{"formula": "Fe6PbSi", "sg": "R-3m, #166", "xc": "LAK", "remark": "doubtful", "cell volume per atom [Å^3/atom]": 14}
{"formula": "chalcopyrite AgAlS2", "case": "external pressure of 2 GPa", "xc": "r²SCAN", "cell volume per atom [Å^3/atom]": 21, "measured": "AgAlS2 (I-42d) at ambient pressure: volume = 20.80 Å³/atom (diffraction)"}
{"formula": "NpAsTe", "sg": "P4/nmm", "xc": "GGA-PBEsol", "cell volume per atom [Å^3/atom]": 24}
{"formula": "Li6PS5Cl", "sg": "F-43m, #216", "xc": "HSE", "cell volume per atom [Å^3/atom]": 20}